DFT results

* HfSb2 (P4/nmm), neutral Hf vacancy, 24-atom cell: optB88-vdW electronic density of states near the Fermi level (within about 0.4 eV) 0.458 states/eV per atom
* Nb4Ru5Zn (P4/mmm), (110) surface, 4.4 Å film: r2SCAN meta-GGA calculated energy gap 0.0 eV
* InBi2O4F (C2/m): SevenNet-l3i5 (machine-learned potential) atomic volume 14 Å³/atom
* HgCu2I4 (P-42m), gallium substitutional on mercury (Ga_Hg), 1/4 substitution: DFT (PBEsol) calculated largest gap near E_F 0.650 eV, calculated electronic gap between occupied and empty levels 0.000 eV [measured: HgCu2I4 (I-42m): band gap 1.96 eV (film, optical measurement)]
* ZnCd2Se3, thin film exposing the (110) face, film thickness ca. 8 Å, Miller–Bravais indices {21-30} in the underlying hexagonal lattice: DFT (PBEsol) valence band maximum below the vacuum level 5.8 eV
* Ca4N2Se (Cmcm), phosphorus substitutional on selenium (P_Se), 1/4 substitution: r2SCAN meta-GGA lattice parameter a 3.690 Å, b 12.28 Å, c-axis lattice parameter 12.20 Å, average distance from the dopant site to its 8 nearest neighbors 3.010 Å, ΔV/V (per-atom volumes) -0.571 %
* Co3Rh(311) surface (Pm-3m), 4.3 Å thick: BLYP electron work function 4.2 eV
* ZnCuIr2(110) surface (P4mm), 3.8 Å thick: r2SCAN meta-GGA average nearest-neighbor distance 2.496 Å, slab thickness d between the centres of the outermost atoms 2.675 Å, minimum atomic pair distance r_min 2.398 Å
* CrSc2H6 (Fm-3m): DFT (PBEsol) (remark: without LO-TO splitting) highest optical phonon frequency at Γ 1710 cm-1
* Ni4CaSi6 (I-42m): r2SCAN meta-GGA electronic density of states near the Fermi level (within about 0.4 eV) 0.322 states/eV per atom
* NaO3(010) surface (Imm2), 13.5 Å thick: r2SCAN meta-GGA electron work function 5.5 eV
* chalcopyrite GaAgSe2, cobalt substitutional on silver (Co_Ag), 1/8 substitution: HSE06 hybrid DFT (remark: doubtful: it includes the strain energy of another functional's geometry) substitution energy 0.3 eV
* ScYNa2Se4 (P2/m), sulfur substitutional on selenium (S_Se) (next to 3 Na, 2 Sc and 1 Y), 4.17% S substitution: HISS calculated largest gap near E_F 2.853 eV, calculated electronic gap between occupied and empty levels 2.853 eV
* SnW2S4Se2 (Cm), 2D sheet, number of layers: 2: rev-vdW-DF2 (remark: doubtful) valence band maximum below the vacuum level 5.7 eV
* AlCaSi(100) surface (I41md), 4.2 Å thick: DFT-LDA E_vac − E_CBM 3.2 eV
* Na2TiGeO5 (P4/nmm), neutral Ti vacancy, 36-atom cell: r2SCAN meta-GGA maximum change in position of a host atom 0.634 Å
* V2InYO8(100) surface (I-4m2), 7.0 Å thick: HSE06 hybrid DFT calculated energy gap 4.2 eV
* SnZr5Sb2 (C2/c): HSE06 hybrid DFT electronic density of states near the Fermi level (within about 0.4 eV) 0.595 states/eV per atom
* CrF5 (C2/c): r2SCAN meta-GGA largest atomic spin magnetic moment 0.883 μ_B
* AlAuClBr3, 2D sheet: HSEsol calculated largest gap near E_F 4.420 eV, calculated electronic gap between occupied and empty levels 4.420 eV
* ordered Ba0.5Sr1.5Zn (C2/m): r2SCAN meta-GGA minimum atomic pair distance r_min 2.582 Å
* PdNiCu (I4mm), (110) surface, 7.5 Å film: r2SCAN meta-GGA electronic density of states near the Fermi level (within about 0.2 eV) 0.836 states/eV per atom, degree of spin polarisation around E_F -64.29 %, largest atomic spin magnetic moment 1.037 μ_B
* Ti5VC3 (Cmmm), neutral V vacancy, 36-atom cell: vdW-DF2 electronic density of states near the Fermi level (within about 0.4 eV) 0.812 states/eV per atom
* NiAuSnSb, (11-20) film, about 10 Å thick (on the ordered crystal's own axes), with Ge for the outermost Sn: HSE06 hybrid DFT calculated energy gap 0.0 eV
* Y2ZnAl (Fm-3m), neutral Al vacancy, 32-atom cell: SG4 electronic density of states near the Fermi level (within about 0.4 eV) 0.779 states/eV per atom
* TiVO4 (I41md), (110) surface, 11.4 Å film: HSE06 hybrid DFT largest atomic spin magnetic moment 1.478 μ_B
* HgCs2Br(001) surface (Cmcm), 7.7 Å thick: HSE06 hybrid DFT calculated energy gap 0.0 eV
* Pt3RhNb4(110) surface (P4/mmm), 9.9 Å thick: r2SCAN meta-GGA electron work function 4.4 eV
* CdV2Br6, neutral antisite vanadium on the bromine sublattice (next to 3 V) in a sheet, cell size N_atoms = 27: r2SCAN meta-GGA (remark: not the ground state; doubtful) valence band maximum below the vacuum level 5.0 eV
* Sr3GeO (Pnma), S substituting for O, 1 in 8: r2SCAN meta-GGA lattice parameter a 7.297 Å, b 10.23 Å, c-axis lattice parameter 7.190 Å, average distance from the dopant site to its 6 nearest neighbors 2.811 Å, ΔV/V (per-atom volumes) 4.033 %
* MnP-type PdSi (Pnma): r²SCAN+SOC calculated energy gap 0.0 eV [measured: band gap 0 eV (B31, a metal, no gap)]
* Y2Se3(10-11) surface (R-3c), 11.7 Å thick: HSE06 hybrid DFT average nearest-neighbor distance 2.736 Å, slab thickness d between the centres of the outermost atoms 11.13 Å, minimum atomic pair distance r_min 2.657 Å